DFT results

[PBE] Ti3Mo3Al2C4 (P3m1), at 10 GPa: calculated energy band gap = 0.00 eV
[HSE06@PBE] monoclinic aluminium niobate, in the unit cell of GaNbO4: calculated energy band gap = 5.55 eV
[PBE0@PBE] paraelectric lithium metatantalate: calculated energy band gap = 5.82 eV; vs experiment: LiTaO3 (R3c): band gap 4.53 eV (powder, diffuse reflectance)
[rVV10] hexagonal MoWTe4 (P-6m2): calculated energy band gap = 0.73 eV
[LDA] orthorhombic Cu2FeSnS4 (copper iron tin sulfide) (Fmm2): calculated energy band gap = 0.00 eV; vs experiment: Cu2FeSnS4 (I-42m): band gap 1.5 eV
[SCAN] monoclinic Nb2Se3 (P21/m), biaxially strained by -1.5% in the (001) plane: calculated energy band gap = 0.00 eV; vs experiment: unstrained Nb2Se3 (P21/m): band gap 0 eV (a metal, no gap)
[MS2] orthorhombic SnGeO2S2 (Cmmm): calculated energy band gap = 0.00 eV
[PBE] cubic Sr3AsBi (Pm-3m), pressurized to 1.5 GPa: calculated energy band gap = 0.00 eV
[PBEsol] orthorhombic HfZrO4 (hafnium zirconate) (Cmmm), biaxially strained by -2% in the (001) plane: calculated energy band gap = 3.75 eV
[PW91] NbTaCSi (R3m): calculated energy band gap = 0.00 eV
[GW (G0W0@PBEsol)] monoclinic ZrPtS4 (P2/m), biaxially strained by -1% in the (100) plane: calculated energy band gap = 1.17 eV
[HSE06] Nb4TaN5 (I4/mmm): calculated energy band gap = 0.00 eV